Simulation summary

crystal	space group	case	measured	functional	remark	result
EuBe$_2$As$_2$	P-3m1	face: (0 0 1)	-	PET-OMat, on slabs that it relaxed and DFT didn't	-	mean surface energy of the equilibrium shape, from slabs that a learned potential alone relaxed 0.39 J/m²; share of the equilibrium shape on its main form of face, from slabs that a learned potential alone relaxed 88 %; flatness of the equilibrium shape, from slabs that a learned potential alone relaxed 1; elongation of the equilibrium shape, from slabs that a learned potential alone relaxed 1.12; sphericity of the equilibrium shape, from slabs that a learned potential alone relaxed 0.84; share of the equilibrium shape on {001}, from slabs that a learned potential alone relaxed 12 %
BaLaRh$_2$Si$_2$	Pmma	-	-	r2SCAN+rVV10	-	net moment 0.00 μB per atom
Pd$_2$CuAg$_5$	P4/mmm	-	-	r2SCAN	-	volume 15.9 Å³ per atom
ScNbO4	I41md	-	-	r2SCAN	-	energy of formation -3.32 eV per atom
BaPbTi$_2$O$_6$	I4mm	-	-	HSE06	-	calculated least direct gap 3.64 eV
orthorhombic FeSe$_2$	-	(100)-oriented surface, NM calculation	-	r2SCAN+rVV10	-	work function 5.42 eV
BO$_2$-terminated Ir/BaZrO$_3$ interface at −1.5% strain with Ti in the interfacial region of the oxide	-	-	-	our DFT code (PBEsol)	-	dead layer 0.421 Å of SiO₂; work of separation 3.47 J/m²
KSiBO4	P63	-	-	r2SCAN	-	hole self-trapping energy 0.56 eV; depth of the self-trapped hole's level 1.73 eV
⅔ CN + ⅓ As on the C face of 3C-SiC(111) at +2.5% strain	-	-	-	VASP (PBE)	counted from the hydrogen-terminated face	added surface stress -6.90 N/m
NbOBr2	C2	(100) surface	-	band alignment in G0W0 (on r2SCAN's bands)	-	ionisation energy by G0W0 at the most stable face 6.76 eV; electron affinity by G0W0 4.60 eV
CuSc$_2$PTe$_2$	R3m	-	-	r2SCAN+rVV10	-	volume 23.0 Å³ per atom
Ni5Al4Si6	I-4	no spin	-	r2SCAN	-	volume 13.5 Å³ per atom
InAs system at a strain level of +1.2 percent	-	-	-	PBEsol	-	energy above the binaries 0.0 meV per atom
CuInSe$_2$:Be ([Be] = 10^16 cm⁻³, growth temperature 950 °C, anion share 0.62, Cu share 1)	-	-	-	our DFT code (r2SCAN)	-	log10 of the holes per cm³ 20.82; acceptor level 0.0386 eV; supersaturation -1.16 eV
SrBr2	Pnma	-	-	PBEsol ΔSCF, scaled to measurement	-	energy of Ce³⁺'s lowest 4f-5d absorption 4.19 eV; energy of Ce³⁺'s 5d-4f emission 3.68 eV
Ba$_2$Pd	P6$_3$/mmc	-	-	a learned potential, on a structure that the potential relaxed and DFT didn't	-	volume by a learned potential, on a structure that it relaxed and DFT didn't 34.29 Å³ per atom; formation energy by a learned potential, on a structure that it relaxed and DFT didn't -0.229 eV per atom; energy above rivals by a learned potential, on a structure that it relaxed and DFT didn't 196 meV per atom
ordered Ba$_{0.5}$Sr$_{0.5}$Pt$_2$	F-43m	-	-	PBE	-	energy of formation -0.80 eV per atom
DyCoSi$_3$	P-6m2	(21-30)-oriented surface, NM calculation	-	r2SCAN	-	surface energy 1.65 J/m²
LaRu$_3$B$_2$	P6/mmm	-	volume = 13.63 Å³/atom (diffraction)	r2SCAN	-	volume 13.6 Å³ per atom
GaAs: GaAs with 1 Te added and 3 As removed, in charge state −1, structure d52287	-	-	-	our DFT code (PBEsol)	-	energy from the start -0.52 eV
BaRhGe	Pnma	-	-	r2SCAN	-	net moment 0.00 μB per atom
Ca2Ir2Si	C2/c	(110) surface	-	r2SCAN	-	surface energy 1.27 J/m²
Y$_2$Ru$_2$Al	Immm	-	-	r2SCAN	-	density 6.75 g/cm³; energy above competing phases -10 meV/atom; cohesive energy 5.39 eV/atom; states at Fermi level 0.70 per eV per atom
BDMAS (bis(dimethylamino)silane) at 200 °C	-	-	-	our DFT code (PBE-D3)	-	saddle energy on oxide 0.08 eV; reaction energy on oxide -0.59 eV; log10 of the selectivity for oxide 5.43; log10 of the exposure that coats the hole, in Pa·s 3.86